Calculated properties

When MgZnSe2 (space group P3m1) is calculated with PBE, the volume is 25.2 Å³ per atom.
We ran AM05 on ScInGaN₃ (space group P3m1) and found that its hole mass (harmonic mean over directions) is 0.674 m_e.
We ran r²SCAN on HfZrCSe (space group R3m) (+2.4% biaxial strain in the (0001) plane) (remark: doubtful: the smearing may have much effect on the result) and found that its density of states at the Fermi level is 0.193 states/eV per atom.
We ran PBEsol on NiZnSn₂ (space group P-3m1) and found that its density of states within about 0.2 eV of the Fermi level is 0.384 states/eV per atom, its mean Fermi velocity is 8.910 10⁵ m/s, its shear modulus (Hill average) is 39.77 GPa, its Young's modulus (Hill average) is 103.6 GPa, its elastic constant C11 is 137.2 GPa and its elastic constant C12 is 71.04 GPa.
We ran PBEsol on B11 TiCu (+1.5% biaxial strain in the (001) plane) and found that its lattice constant a is 3.128 Å, its lattice constant c is 5.749 Å, its density is 6.578 g/cm³, its mean distance to the nearest neighbour is 2.586 Å, its shortest distance from Ti to its first shell of neighbours is 2.618 Å and its strain normal to the (001) plane is -1.609 %. When unstrained TiCu (B11, P4/nmm) is measured, a = 3.12, c = 5.92 Å. When unstrained TiCu (amorphous) is measured, the density is 6.25 g/cm³.
When zirconium dioxide (space group P4₂/nmc) is calculated with PBE (remark: without LO-TO splitting), the highest zone-center phonon is 620 cm⁻¹. In the lab, ZrO2 (P42/nmc) shows a highest zone-centre phonon of 648 cm⁻¹ (tetragonal, powder, Raman spectroscopy).
When HZO (space group P2₁/m) is calculated with RPBE (remark: doubtful: it includes the strain energy of another functional's geometry), the formation energy is -3.23 eV per atom.
When GaAl₂N₃ (space group P3m1) (+1.5% biaxial strain in the (10-10) plane) is calculated with PBEsol, the volume is 11.0 Å³ per atom.
When BaCaPd4P4 (space group I4/mmm) is calculated with PET-OMAD-S (machine-learned potential), the bulk modulus is 107 GPa.
We ran MACE-MPA-0 (machine-learned potential) on Ni2PAs (space group Amm2) (Amm2 order with 39% unlike pairs) and found that its formation energy is -0.34 eV per atom.
We ran PBE on Al₂PAs (space group R3m) and found that its calculated band gap is 1.37 eV.
We ran GW (G0W0@LDA) on Rb₂BrCl (space group P4/mmm) (on the lattice of Cs2BrCl) and found that its calculated band gap is 6.46 eV.
When VTiSi₂ (space group Cmmm) is calculated with vdW-DF-cx, the formation energy is -0.46 eV per atom.
When Si₂CGe (space group Pmn2₁) is calculated with r²SCAN, the formation energy is 0.15 eV per atom.
When RbLaO₂ (space group R-3m) is calculated with MS2, the hole mass (harmonic mean over directions) is 1.171 m_e.
When TiCrAlC (space group P-3m1) (-2% biaxial strain in the (0001) plane) is calculated with PBE, the calculated band gap is 0.00 eV.